Ba2PI in R-3m, (11-20) surface, 11.7 Å film by HSE06 → computed lowest direct bandgap 1.698 eV
potassium lithium thorium sulfide (K<sub>2</sub>Li<sub>2</sub>ThS<sub>4</sub>) in No. 12, (0 1 0)-oriented surface, film thickness 4.1 Å by HSE06 → computed lowest direct bandgap 3.655 eV
gallium titanium oxide (Ga<sub>2</sub>Ti<sub>2</sub>O<sub>7</sub>) in No. 14, (0 1 0)-oriented surface, film thickness 14.7 Å by r2SCAN → computed lowest direct bandgap 3.452 eV
rubidium calcium bromide (Rb<sub>2</sub>CaBr<sub>4</sub>) in No. 12 by r2SCAN → computed lowest direct bandgap 4.876 eV
strontium silver bismuth selenide (SrAgBiSe<sub>3</sub>) in No. 11 by PBEsol → computed lowest direct bandgap 0.905 eV
Cd<sub>4</sub>ZnSTe<sub>4</sub> in No. 160 by HSE06 → computed lowest direct bandgap 1.162 eV
CaTaNO₂ in I4/mcm by HSEsol → computed lowest direct bandgap 2.382 eV, hole effective mass (harmonic mean over directions) 0.391 mₑ; vs experiment: CaTaNO2 (alloy, Pnma): band gap = 2.44 eV
stishovite (SiO<sub>2</sub>) by HSEsol → computed lowest direct bandgap 7.728 eV; vs experiment: optical gap = 8.75 eV (single crystal, 290 K, optical absorption threshold)
Rb<sub>2</sub>MgHF<sub>3</sub>, (100) slab, ~10 Å thick ({100} of the parent tetragonal lattice), outermost Rb replaced by Cs by HSE06 → computed lowest direct bandgap 4.265 eV
MgZn<sub>2</sub>SSe<sub>2</sub> in No. 156, (11-20)-oriented surface, film thickness 4.0 Å by HSEsol → computed lowest direct bandgap 3.599 eV
TiS2I2 in C2/m, sheet, 3 layers by HSE12s → computed lowest direct bandgap 1.811 eV
HgZnSeTe in No. 31 by N12-SX → computed lowest direct bandgap 0.488 eV
TlAsF<sub>6</sub> in No. 148, (11-20)-oriented surface, film thickness 7.6 Å by HSE06 → computed lowest direct bandgap 6.875 eV
Ag<sub>2</sub>TeS<sub>2</sub>Se in No. 36 by HSE06 → computed lowest direct bandgap 2.379 eV
FePb<sub>2</sub>C<sub>6</sub>N<sub>6</sub> in No. 147, two-dimensional crystal, 2-layer slab by TASK (remark: doubtful) → computed lowest direct bandgap 4.355 eV
RbO<sub>4</sub>Br in No. 62, (1 0 0)-oriented surface, film thickness 9.4 Å by MGGAC → computed lowest direct bandgap 4.996 eV
Li<sub>2</sub>TlAsS<sub>4</sub> in No. 121, (1 0 0)-oriented surface, film thickness 9.9 Å by HSE12+SOC → computed lowest direct bandgap 3.191 eV
potassium magnesium tin telluride (K<sub>2</sub>MgSnTe<sub>4</sub>) in No. 121, (1 0 0)-oriented surface, film thickness 17.1 Å by HSE06 → computed lowest direct bandgap 1.984 eV
Ca<sub>5</sub>S<sub>4</sub>Se in No. 12, (0 1 0)-oriented surface, film thickness 4.0 Å by HSE06 → computed lowest direct bandgap 3.603 eV
Na<sub>6</sub>AsBi in No. 187, (11-20)-oriented surface, film thickness 13.1 Å by HSE06 → computed lowest direct bandgap 0.377 eV
niobium vanadium oxide (NbVO<sub>5</sub>) in No. 11 by HISS → computed lowest direct bandgap 4.550 eV
indium zirconium chloride (In<sub>2</sub>ZrCl<sub>6</sub>) in No. 12, (0 0 1)-oriented surface, film thickness 11.5 Å by r2SCAN → computed lowest direct bandgap 3.049 eV
magnesium zinc oxide (MgZnO<sub>2</sub>) in No. 129, (1 0 0)-oriented surface, film thickness 9.0 Å by HSE06 → computed lowest direct bandgap 2.425 eV; vs experiment: MgZnO2 (alloy, P63mc): band gap = 4.5 eV (film)
Ge4SeTe3 in P2/c by PBEsol → computed lowest direct bandgap 0.213 eV
CuBiSF<sub>2</sub> in No. 63 by AM05 → computed lowest direct bandgap 2.187 eV
GaSBr in Pmn21, sheet, 3 layers by PBEsol+D3(BJ) → computed lowest direct bandgap 2.146 eV
In<sub>2</sub>BP<sub>3</sub> in No. 119, (1 0 0)-oriented surface, film thickness 3.7 Å by PBEsol+D3 → computed lowest direct bandgap 0.570 eV
calcium scandium gold telluride (CaScAuTe<sub>3</sub>) in No. 11, (0 0 1)-oriented surface, film thickness 9.6 Å by r2SCAN → computed lowest direct bandgap 0.686 eV
NaGaO2 in I-42d by r2SCAN → computed lowest direct bandgap 3.408 eV
In2Al3P3As2 in Cm, (010) surface, 4.0 Å film by HISS+SOC → computed lowest direct bandgap 2.999 eV
potassium sodium copper telluride (KNaCu<sub>2</sub>Te<sub>2</sub>) in No. 164, (11-20)-oriented surface, film thickness 4.4 Å by HISS → computed lowest direct bandgap 3.167 eV
RbNa5As2 in Immm, (010) surface, 8.9 Å film by HSE06 → computed lowest direct bandgap 0.706 eV